First-principles data

With DFT (LDA), we obtain for a neutral vacancy on the selenium sublattice in Sc2GeSe (R-3m, #166) (28-atom supercell, referenced to the pure elements) (remark: doubtful: it includes the strain energy of another functional's geometry) a formation energy E_f of 4.66 eV. When Ba2In2O5 (Ima2) is measured, the optical gap is 2.94 eV (at an unstated temperature, by diffuse reflectance spectroscopy, on a polycrystal). With DFT (r2SCAN), we obtain for Ba2In2O5 (barium indate) (C2/c, #15) a computed largest energy gap near the Fermi level of 1.316 eV and a computed E_gap (HOMO-LUMO) of 1.316 eV.